TaSiC2 (R3m) / GGA-PBEsol / DOS within ~0.2 eV of EF: 0.386 states/eV per atom / average electron speed at the Fermi level: 3.735 10⁵ m/s / intraband plasma frequency ωp (isotropic average): 3.862 eV / unscreened plasma energy in the basal plane: 3.842 eV / bare c-axis plasma frequency ωp,c: 3.901 eV / direction-averaged resistivity scaling figure of merit (ρ0λ): 14.74 10⁻¹⁶ Ω m²
B4As3Sb (Cm), biaxially strained by -3% in the (001) plane / HSE06@PBE / calculated E_gap: 1.05 eV
Cu2ScAlO4 (C2/m) / r²SCAN / crystal density: 4.799 g/cm3 / average distance from each atom to its closest neighbor: 1.882 angstrom / unit cell dimension a: 11.46 angstrom / unit-cell edge length b: 3.030 angstrom / cell length c: 5.301 angstrom / interaxial angle β in the conventional cell: 98.57 °
ilmenite-type MgSnO3 / HSE / calculated E_gap: 4.42 eV [experiment: MgSnO3 (phase not stated): optical gap 3.38 eV (film, direct allowed, spray-deposited from 1:1 Mg:Sn solution, annealed at 500 C, Tauc plot)]
InSbSeTe2, sheet, on the lattice of BiSbSeTe2 / WC (remark: doubtful) / ionization potential: 5.42 eV
S (P3121) / LDA (remark: doubtful: it relaxed to a cell whose proportions differ from the given one's by over 8%) / calculated direct gap Eg,dir: 1.710 eV
Zn2HfSnO6 (R3), under uniaxial strain of +1% in the [11-20] direction / HSE06@PBE / calculated direct gap Eg,dir: 4.521 eV
fcc Ir (Fm-3m) / GGA-PBEsol / average volume per atom: 14.1 Å³ per atom [experiment: volume 14.15 Å³/atom (diffraction)]